Calculated properties

Formula & Symmetry & System & Functional & Remark & Result & measured \\
\hline
MgAl$_{2}$GeN$_{4}$ & Pm & - & TASK & - & calculated largest gap near E$_{F}$ 3.539 eV; calculated highest occupied to lowest unoccupied eigenvalue gap 3.539 eV & - \\
silver aluminium sulfide & P3m1 & Hf substituting for Ag (HfAg), 1 in every 9 substituted & hybrid DFT (HSE06) & - & calculated largest gap near E$_{F}$ 1.338 eV; calculated highest occupied to lowest unoccupied eigenvalue gap 0.000 eV & undoped AgAlS2 (I-42d): band gap 3.13 eV (single crystal, room-temperature gap) \\
ordered GaTe$_{0.125}$Se$_{0.5}$S$_{0.375}$ & P3m1 & Pb substituting for Ga (PbGa) (site 1 of 8), 1 in every 24 substituted & r²SCAN+D3(BJ) & doubtful & calculated largest gap near E$_{F}$ 0.715 eV & - \\
NaTlS$_{3}$ & Cm & - & hybrid DFT (HSE06) & - & calculated largest gap near E$_{F}$ 1.906 eV; calculated highest occupied to lowest unoccupied eigenvalue gap 1.906 eV & - \\
Al5P2AsSb2 & Imm2 & neutral As-on-Sb antisite, 70-atom cell & hybrid DFT (HSE06) & - & calculated largest gap near E$_{F}$ 1.372 eV; calculated highest occupied to lowest unoccupied eigenvalue gap 1.372 eV & - \\
ordered Cd$_{0.875}$Zn$_{0.125}$S$_{0.875}$Te$_{0.125}$ & R3m & neutral Cd vacancy defect (VCd) (site 6 of 7), simulation box of 48 atoms & hybrid DFT (HSE06) & doubtful: the run may have ended in a false, metastable or unconverged electronic or spin state & calculated largest gap near E$_{F}$ 1.130 eV; calculated highest occupied to lowest unoccupied eigenvalue gap 0.000 eV & - \\
teepleite (Na$_{2}$H$_{4}$BO$_{4}$Cl) & - & Te substituting for Cl (TeCl), 1 in every 4 substituted & DFT (r2SCAN) & - & calculated largest gap near E$_{F}$ 4.157 eV; calculated highest occupied to lowest unoccupied eigenvalue gap 0.000 eV & - \\
ordered In$_{0.5}$Ga$_{0.25}$Al$_{0.25}$As & P$\bar{4}$m2 & P substituting for As (PAs) (next to 2 Ga and 2 In), 1 in every 16 substituted & HISS+SOC & - & calculated largest gap near E$_{F}$ 1.469 eV; calculated highest occupied to lowest unoccupied eigenvalue gap 1.469 eV & - \\